Computed values

compound, symmetry, system, functional, computed band gap [eV], measured
MgHg2Zn3S6, P3m1, at 0.5 GPa, DFT (PBEsol), 0.8, -
HgPbSe2, P-4m2, "+3% biaxial strain in the (110) plane, other dimensions held", M11, 4.6, -
In₃Al₂P₃Sb₂, R3m, -, HSE12+SOC, 0.2, -
copper manganese zirconium selenide (Cu₂MnZrSe₄), Fmm2, -, HSE06 hybrid DFT, 2.1, -
Rb₃ClBr₂, Immm, -, HSE06 hybrid DFT, 5.6, -
SnSeS, P2/m, -, HSE06 hybrid DFT, 1.2, "SnSeS (alloy, P-3m1): band gap 1.59 eV (nanostructure, diffuse reflectance)"
Sr₂P₂O₇, C2/m, +2.25% shear deformation between [001] and [010], r2SCAN meta-GGA, 5.6, -
zinc tin oxide (ZnSn₃O₄), Pmm2, -, r2SCAN0+SOC, 1.7, -